Simulation summary

With r2SCAN, we obtain for orthorhombic AlSiTa (space group Pmn2<sub>1</sub>, no. 31) ((2+2) SL) a mass density of 8.536 g/cm^3, a mean nearest-neighbour (NN) spacing of 2.586 Å, a lattice constant a of 3.677 Å, a lattice parameter b of 5.780 Å, a c-axis lattice parameter of 8.642 Å and a mean Al–neighbor distance (12 nearest neighbors) of 2.825 Å.
Calculations on tetragonal Al<sub>2</sub>CuRu (space group P4/mmm, no. 123) ((3+3) SL) with r2SCAN yield a mass density of 6.913 g/cm^3, a mean nearest-neighbour (NN) spacing of 2.543 Å, a lattice constant a of 3.017 Å, a c-axis lattice parameter of 17.30 Å, a mean Ru–neighbor distance (8 nearest neighbors) of 2.570 Å and a mean Cu–neighbor distance (8 nearest neighbors) of 2.581 Å.
Calculations on monoclinic Ba<sub>2</sub>CI<sub>2</sub>NP (space group Cm, no. 8) with r2SCAN yield a mass density of 4.015 g/cm^3, a mean nearest-neighbour (NN) spacing of 2.442 Å, a lattice constant a of 11.19 Å, a lattice parameter b of 5.138 Å, a c-axis lattice parameter of 8.478 Å and a conventional unit-cell parameter β of 96.43 degrees.
With r2SCAN, we obtain for orthorhombic AuCdTi<sub>4</sub> (space group Pmmn, no. 59) ((2+2) SL) a mass density of 7.911 g/cm^3, a mean nearest-neighbour (NN) spacing of 2.836 Å, a lattice constant a of 3.033 Å, a lattice parameter b of 11.49 Å, a c-axis lattice parameter of 6.034 Å and a mean Au–neighbor distance (12 nearest neighbors) of 2.931 Å.
Calculations on tetragonal GeRu<sub>2</sub>SiZr (space group P4/mmm, no. 123) ((1+1) SL) with r2SCAN yield a mass density of 8.156 g/cm^3, a mean nearest-neighbour (NN) spacing of 2.507 Å, a lattice constant a of 4.115 Å, a c-axis lattice parameter of 9.476 Å, a mean Si–neighbor distance (5 nearest neighbors) of 2.346 Å and a mean Ge–neighbor distance (5 nearest neighbors) of 2.401 Å.
Calculations on monoclinic AgCu<sub>2</sub>Pt (space group P2/m, no. 10) ((3+3) SL) with r2SCAN yield a mass density of 12.67 g/cm^3, a mean nearest-neighbour (NN) spacing of 2.653 Å, a lattice constant a of 4.530 Å, a lattice parameter b of 8.375 Å, a c-axis lattice parameter of 4.728 Å and a conventional unit-cell parameter β of 109.5 degrees.
With PBEsol, we obtain for cubic TaV<sub>4</sub>Zr (space group F-43m, no. 216) ((1+1) SL) a mass density of 8.649 g/cm^3, a mean nearest-neighbour (NN) spacing of 2.673 Å, a lattice constant a of 7.150 Å, a mean Ta–neighbor distance (16 nearest neighbors) of 2.997 Å and a mean Zr–neighbor distance (16 nearest neighbors) of 2.997 Å.
Calculations on triclinic Bi<sub>2</sub>CuFe<sub>3</sub>Sb<sub>2</sub>Te<sub>4</sub> (space group P1, no. 1) ((2+2) SL) with r2SCAN (remark: not the ground state) yield a mass density of 6.381 g/cm^3, a mean nearest-neighbour (NN) spacing of 2.592 Å, a lattice constant a of 6.265 Å, a lattice parameter b of 8.787 Å, a c-axis lattice parameter of 13.26 Å and an average distance from Sb to the nearest atom of 2.568 Å.
Calculations on Sr4RhAu (space group Pmmn) (2 + 2 superlattice) with r2SCAN yield a mass density of 5.227 g/cm^3, a mean nearest-neighbour (NN) spacing of 3.141 Å, a lattice constant a of 5.283 Å, a lattice parameter b of 7.445 Å, a c-axis lattice parameter of 10.51 Å and a mean Rh–neighbor distance (8 nearest neighbors) of 3.167 Å.
With r2SCAN, we obtain for Li4AgAuSb2 (space group P-4m2) (2 + 2 superlattice) a mass density of 6.735 g/cm^3, a mean nearest-neighbour (NN) spacing of 2.837 Å, a lattice constant a of 4.661 Å, a c-axis lattice parameter of 13.08 Å, a mean Au–neighbor distance (8 nearest neighbors) of 2.834 Å and a mean Ag–neighbor distance (8 nearest neighbors) of 2.860 Å.
With r2SCAN, we obtain for orthorhombic ordered Cs<sub>0.5</sub>Rb<sub>0.5</sub>Mg<sub>0.5</sub>Cd<sub>0.5</sub>Sb (space group Pmm2, no. 25) ((1+1) SL) a mass density of 4.635 g/cm^3, a mean nearest-neighbour (NN) spacing of 3.224 Å, a lattice constant a of 4.910 Å, a lattice parameter b of 4.913 Å, a c-axis lattice parameter of 8.890 Å and a mean Mg–neighbor distance (4 nearest neighbors) of 2.961 Å.
With r2SCAN, we obtain for orthorhombic SSeTi (space group Imma, no. 74) ((1+1) SL) a mass density of 4.168 g/cm^3, a mean nearest-neighbour (NN) spacing of 2.471 Å, a lattice constant a of 7.029 Å, a lattice parameter b of 7.234 Å, a c-axis lattice parameter of 9.959 Å and a mean S–neighbor distance (3 nearest neighbors) of 2.433 Å.
Calculations on monoclinic Ni<sub>3</sub>Pt<sub>3</sub>Ti<sub>4</sub> (space group C2/m, no. 12) ((2+2) SL) with r2SCAN yield a mass density of 11.13 g/cm^3, a mean nearest-neighbour (NN) spacing of 2.510 Å, a lattice constant a of 4.614 Å, a lattice parameter b of 13.97 Å, a c-axis lattice parameter of 8.849 Å and a conventional unit-cell parameter β of 94.21 degrees.
With r2SCAN, we obtain for monoclinic C<sub>3</sub>MgZn (space group P2/m, no. 10) ((1+1) SL) a mass density of 3.430 g/cm^3, a mean nearest-neighbour (NN) spacing of 1.649 Å, a lattice constant a of 5.772 Å, a lattice parameter b of 3.679 Å, a c-axis lattice parameter of 6.375 Å and a conventional unit-cell parameter β of 115.9 degrees.
Calculations on tetragonal Fe<sub>2</sub>NbPt (space group P4/mmm, no. 123) with PBEsol yield a mass density of 12.53 g/cm^3, a mean nearest-neighbour (NN) spacing of 2.638 Å, a lattice constant a of 3.809 Å, a c-axis lattice parameter of 3.651 Å and a mean Nb–neighbor distance (12 nearest neighbors) of 2.657 Å.
Calculations on monoclinic Co<sub>2</sub>Fe<sub>2</sub>IrNi (space group P2, no. 3) ((1+1) SL) with PBEsol yield a mass density of 11.84 g/cm^3, a mean nearest-neighbour (NN) spacing of 2.496 Å, a lattice constant a of 4.338 Å, a lattice parameter b of 7.539 Å, a c-axis lattice parameter of 4.358 Å and a conventional unit-cell parameter β of 109.0 degrees.
Calculations on triclinic ordered ZnSi<sub>0.5</sub>Ge<sub>0.5</sub>PSb (space group P1, no. 1) ((3+3) SL) with HSE06 yield a mass density of 4.762 g/cm^3, a mean nearest-neighbour (NN) spacing of 2.395 Å, a lattice constant a of 5.776 Å, a lattice parameter b of 5.778 Å, a c-axis lattice parameter of 17.24 Å and a mean Si–neighbor distance (4 nearest neighbors) of 2.425 Å.
With r2SCAN, we obtain for orthorhombic ordered NbSe<sub>0.5</sub>S<sub>0.5</sub> (space group Pmm2, no. 25) ((1+1) SL) a mass density of 7.334 g/cm^3, a mean nearest-neighbour (NN) spacing of 2.538 Å, a lattice constant a of 3.361 Å, a lattice parameter b of 3.395 Å, a c-axis lattice parameter of 5.889 Å and a mean S–neighbor distance (6 nearest neighbors) of 2.507 Å.
Calculations on orthorhombic NbNiPd (space group Pmmn, no. 59) ((2+2) SL) with r2SCAN yield a mass density of 9.986 g/cm^3, a mean nearest-neighbour (NN) spacing of 2.644 Å, a lattice constant a of 3.713 Å, a lattice parameter b of 8.208 Å, a c-axis lattice parameter of 5.630 Å and a mean Pd–neighbor distance (12 nearest neighbors) of 2.753 Å.
Calculations on full-Heusler Fe<sub>2</sub>SiTi with HSE06 yield a mass density of 7.019 g/cm^3, a mean nearest-neighbour (NN) spacing of 2.434 Å, a lattice constant a of 5.621 Å and a mean Si–neighbor distance (8 nearest neighbors) of 2.434 Å. In the lab, Fe2SiTi (Fm-3m) shows a = 5.72 Å (film, X-ray diffraction).
Calculations on rhombohedral AlGa<sub>2</sub>SbSe<sub>4</sub>Te<sub>2</sub> (space group R3m, no. 160) ((1+1) SL) with HSE06+D3 yield a mass density of 5.347 g/cm^3, a mean nearest-neighbour (NN) spacing of 2.568 Å, a lattice constant a of 3.912 Å, a c-axis lattice parameter of 60.41 Å, a mean Al–neighbor distance (6 nearest neighbors) of 2.679 Å and a mean Sb–neighbor distance (6 nearest neighbors) of 2.895 Å.
With PBEsol, we obtain for La4Se3S3 (space group Pm) (1 + 1 superlattice) a mass density of 5.327 g/cm^3, a mean nearest-neighbour (NN) spacing of 2.870 Å, a lattice constant a of 8.047 Å, a lattice parameter b of 4.152 Å, a c-axis lattice parameter of 8.304 Å and a conventional unit-cell parameter β of 92.89 degrees.
Calculations on hexagonal Al<sub>5</sub>Mo (space group P6<sub>3</sub>22, no. 182) with r2SCAN yield a mass density of 4.222 g/cm^3, a mean nearest-neighbour (NN) spacing of 2.738 Å, a lattice constant a of 4.873 Å, a c-axis lattice parameter of 8.831 Å and a mean Mo–neighbor distance (12 nearest neighbors) of 2.774 Å. In the lab, Al5Mo (P6322) shows a = 4.912, c = 8.86 Å (diffraction). In the lab, Al5Mo (phase not stated) shows a density of 3.981 g/cm³ (X-ray).
With r2SCAN+D3(BJ), we obtain for monoclinic ordered TiTe<sub>0.25</sub>S<sub>0.25</sub>Se<sub>1.5</sub> (space group Pm, no. 6) a mass density of 5.051 g/cm^3, a mean nearest-neighbour (NN) spacing of 2.526 Å, a lattice constant a of 6.146 Å, a lattice parameter b of 3.533 Å, a c-axis lattice parameter of 12.49 Å and a conventional unit-cell parameter β of 90.07 degrees.
With HSE06, we obtain for monoclinic Al<sub>2</sub>CuLiS<sub>2</sub>Se<sub>2</sub> (space group C2, no. 5) ((1+1) SL) a mass density of 3.484 g/cm^3, a mean nearest-neighbour (NN) spacing of 2.326 Å, a lattice constant a of 7.823 Å, a lattice parameter b of 10.65 Å, a c-axis lattice parameter of 5.523 Å and a conventional unit-cell parameter β of 134.1 degrees.
With PBEsol, we obtain for tetragonal CoInSn (space group P4/nbm, no. 125) ((2+2) SL) a mass density of 9.025 g/cm^3, a mean nearest-neighbour (NN) spacing of 2.663 Å, a lattice constant a of 6.255 Å, a c-axis lattice parameter of 11.00 Å, a mean Sn–neighbor distance (15 nearest neighbors) of 3.128 Å and a mean In–neighbor distance (15 nearest neighbors) of 3.169 Å.
With HSE06, we obtain for AgAlGaS3Br (space group Cm) (1 + 1 superlattice) a mass density of 3.731 g/cm^3, a mean nearest-neighbour (NN) spacing of 2.295 Å, a lattice constant a of 12.68 Å, a lattice parameter b of 3.698 Å, a c-axis lattice parameter of 7.310 Å and a conventional unit-cell parameter β of 98.55 degrees.
With r2SCAN, we obtain for hexagonal Ni<sub>3</sub>Pd (space group P6<sub>3</sub>/mmc, no. 194) a mass density of 9.951 g/cm^3, a mean nearest-neighbour (NN) spacing of 2.488 Å, a lattice constant a of 5.081 Å, a c-axis lattice parameter of 4.217 Å and a mean Pd–neighbor distance (12 nearest neighbors) of 2.566 Å.
With r2SCAN, we obtain for tetragonal BaPbS<sub>6</sub>Ti<sub>2</sub> (space group P4/mmm, no. 123) ((1+1) SL) a mass density of 4.783 g/cm^3, a mean nearest-neighbour (NN) spacing of 2.583 Å, a lattice constant a of 4.798 Å, a c-axis lattice parameter of 9.542 Å, a mean Ba–neighbor distance (12 nearest neighbors) of 3.414 Å and a mean Pb–neighbor distance (12 nearest neighbors) of 3.358 Å.
With r2SCAN, we obtain for tetragonal CdHgOTe (space group P-4, no. 81) ((2+2) SL) a mass density of 7.710 g/cm^3, a mean nearest-neighbour (NN) spacing of 2.392 Å, a lattice constant a of 5.842 Å, a c-axis lattice parameter of 11.53 Å, a mean Cd–neighbor distance (2 nearest neighbors) of 2.217 Å and a mean Hg–neighbor distance (2 nearest neighbors) of 2.309 Å.
Calculations on NbVRu3Ge2 (space group R3m) (2 + 2 superlattice) with r2SCAN yield a mass density of 9.249 g/cm^3, a mean nearest-neighbour (NN) spacing of 2.528 Å, a lattice constant a of 4.231 Å, a c-axis lattice parameter of 41.16 Å, a mean V–neighbor distance (11 nearest neighbors) of 2.739 Å and a mean Nb–neighbor distance (11 nearest neighbors) of 2.789 Å.
With r2SCAN, we obtain for monoclinic ordered ZrCuSi<sub>0.5</sub>Ge<sub>0.5</sub>P (space group P2<sub>1</sub>/m, no. 11) ((2+2) SL) a mass density of 6.345 g/cm^3, a mean nearest-neighbour (NN) spacing of 2.511 Å, a lattice constant a of 7.207 Å, a lattice parameter b of 3.606 Å, a c-axis lattice parameter of 9.512 Å and a conventional unit-cell parameter β of 90.00 degrees.